We ran LDA on monoclinic C10H10F6IN2P (space group C2/m, #12) ((100) in-plane biaxial strain of -1.5%) (remark: doubtful) and found that its electron band mass is 2.41 m_0. We ran PET-OMAD-S (machine-learned potential) on monoclinic In5GaAs2Sb4 (space group Pm, #6) (+1% strain along [010], no Poisson relaxation) and found that its ΔE vs. the undeformed cell is 0.628 meV atom⁻¹ and its applied uniaxial stress (σ > 0 for tension) is 0.762 GPa. We ran PBEsol+SOC on monoclinic CoAgCu2 (space group P2/m, #10) and found that its net spin moment is 0.35 Bohr magnetons per atom. We ran r2SCAN on monoclinic ordered Hf0.25Ti0.75O2 (space group Cm, #8) ((001) in-plane biaxial strain of -2%) and found that its volume is 11.8 Å³/atom. When orthorhombic BiInSb2Te6 (space group Imm2, #44) ([001]–[010] shear strain: +3.6%) is calculated with EV93, the average DOS within approximately ±0.2 eV of the Fermi level is 0.456 states/eV per atom. We ran DD-r²SCANH on monoclinic K2PdHg2Cl8 (space group C2/m, #12) and found that its calculated minimum direct band gap is 4.572 eV. When HfTi3Ge4 (space group Pmmm) is calculated with LDA, the average DOS within approximately ±0.2 eV of the Fermi level is 0.540 states/eV per atom. When monoclinic KInS2 (space group C2, #5) is calculated with PBEsol, the hole conductivity effective mass (directional harmonic mean) is 0.789 m_0. In experiments on TaB2 (P6/mmm), the formation enthalpy is -51.7 kcal/mol (298 K). We ran PBEsol on hexagonal tantalum diboride and found that its ΔHf is -0.70 eV atom⁻¹. We ran MACE-MPA-0 (machine-learned potential) on tetragonal Li2CP2 (space group I4/mmm, #139) (remark: doubtful: it relaxed to a cell whose proportions differ from the given one's by over 8%) and found that its ΔHf is 0.00 eV atom⁻¹. We ran HSE06 on orthorhombic Pt2CuAl (space group Pmmm, #47) and found that its volume is 13.8 Å³/atom. When tetragonal BeGa2Te4 (space group I-4, #82) ((001) in-plane biaxial strain of +1%) is calculated with r2SCAN, the electron band mass is 0.48 m_0. When trigonal Mg5SnS4Te2 (space group P3m1, #156) (lattice parameters set to Mg5ZnS4Te2 values) is calculated with TASK, the calculated minimum direct band gap is 2.498 eV. We ran r2SCAN on cubic Ti3GaC (space group Pm-3m, #221) ((001) in-plane biaxial strain of +1.5%) and found that its ρ is 5.127 g cm⁻³, its ⟨dNN⟩ is 2.255 Å, its minimum first-shell distance around Ti is 2.061 Å, its largest Ti–ligand distance in the first coordination shell is 2.104 Å and its strain perpendicular to the (001) plane is -0.602 %. We ran PBEsol on cubic ScCu4Cd (space group F-43m, #216) and found that its polycrystalline Poisson's ratio ν (Hill average) is 0.292, its longitudinal acoustic velocity (polycrystalline average) is 5.113 km/s, its transverse wave speed cT in a polycrystalline solid is 2.772 km/s and its elastic Debye temperature θD is 382.2 K. When tetragonal Fe4AlSi3 (space group P4/mmm, #123) ((100) in-plane biaxial strain of -0.8%) is calculated with r2SCAN, the c lattice constant is 5.461 Å, the ρ is 6.762 g cm⁻³, the ⟨dNN⟩ is 2.351 Å, the minimum first-shell distance around Al is 2.385 Å, the largest Al–ligand distance in the first coordination shell is 2.404 Å and the strain perpendicular to the (100) plane is 0.497 %. We ran LDA on tetragonal CoNi2Ge (space group P4/mmm, #123) and found that its average DOS within approximately ±0.2 eV of the Fermi level is 1.089 states/eV per atom, its mean Fermi velocity ⟨vF⟩ is 1.624 10⁵ m/s, its near-EF spin polarization is -22.73 %, its polycrystalline shear modulus in the Voigt-Reuss-Hill approximation is 112.5 GPa, its Young's modulus (Voigt–Reuss–Hill average) is 292.4 GPa and its stiffness matrix element C11 is 349.1 GPa. When trigonal MgAl2HfO6 (space group P-3m1, #164) is calculated with r²SCAN+D3(BJ), the ΔHf is -3.29 eV atom⁻¹. When Hg3Zn2S5 (space group Cm) is calculated with PBEsol, the ΔHf is -0.42 eV atom⁻¹. We ran LDA on Fe5Al3 (space group Cmmm) (-0.75% uniaxial strain along [001]) and found that its average DOS within approximately ±0.2 eV of the Fermi level is 0.913 states/eV per atom, its near-EF spin polarization is -31.70 %, its highest spin magnetic moment among all atomic sites is 1.933 μB, its ΔE vs. the undeformed cell is 0.622 meV atom⁻¹ and its applied uniaxial stress (σ > 0 for tension) is -2.616 GPa. When rhombohedral La2Co17 (space group R-3m, #166) is calculated with r2SCAN, the calculated band gap is 0.00 eV. When rhombohedral ordered Cd0.4Hg0.6S0.6Se0.4 (space group R-3m, #166) is calculated with HSE06, the average DOS within approximately ±0.2 eV of the Fermi level is 0.212 states/eV per atom. We ran MACE-MPA-0 (machine-learned potential) on tetragonal K2CdTiO4 (space group I-4, #82) (remark: doubtful: it relaxed to a cell whose proportions differ from the given one's by over 8%) and found that its stiffness matrix element C44 is 24.16 GPa, its polycrystalline Poisson's ratio ν (Hill average) is 0.359, its longitudinal acoustic velocity (polycrystalline average) is 4.091 km/s, its transverse wave speed cT in a polycrystalline solid is 1.917 km/s and its elastic Debye temperature θD is 242.5 K. We ran HSE06 on rhombohedral SrGa2AsPO7 (space group R3, #146) and found that its calculated band gap is 5.02 eV. We ran r2SCAN on rhombohedral CaPtGe2 (space group R-3m, #166) and found that its volume is 20.2 Å³/atom. Experimentally, S (Fddd) has a volume of 26.15 Å³/atom (293 K, diffraction). When S (space group C2/c) is calculated with PET-MAD-S 1.6+D3(BJ) (machine-learned potential), the volume is 24.7 Å³/atom. We ran vdW-DF2 on rhombohedral LaPt4AuGa2 (space group R-3m, #166) and found that its ΔHf is -0.64 eV atom⁻¹. We ran vdW-DF3-opt1 on triclinic C10H6Cl2AuI4N2 (space group P-1, #2) ((001) in-plane biaxial strain of -3%) and found that its average DOS within approximately ±0.4 eV of the Fermi level is 0.112 states/eV per atom. When Sr3MgO (space group Pm-3m) is calculated with LDA+U, the average DOS within approximately ±0.2 eV of the Fermi level is 0.808 states/eV per atom. Experiment gives VRuCoGa (alloy, Pm-3m) a saturation moment per atom of 0.21 μB (5 K, VSM magnetisation isotherm up to 40 kOe). When tetragonal VRuCoGa (space group P4mm, #99) is calculated with PBEsol, the net spin moment is 0.24 Bohr magnetons per atom. When monoclinic SrMgNiPdSi2 (space group P2/m, #10) is calculated with HSE06, the average DOS within approximately ±0.4 eV of the Fermi level is 0.318 states/eV per atom. When monoclinic HgGeSe (space group P21/m, #11) is calculated with PBEsol, the calculated band gap is 0.00 eV.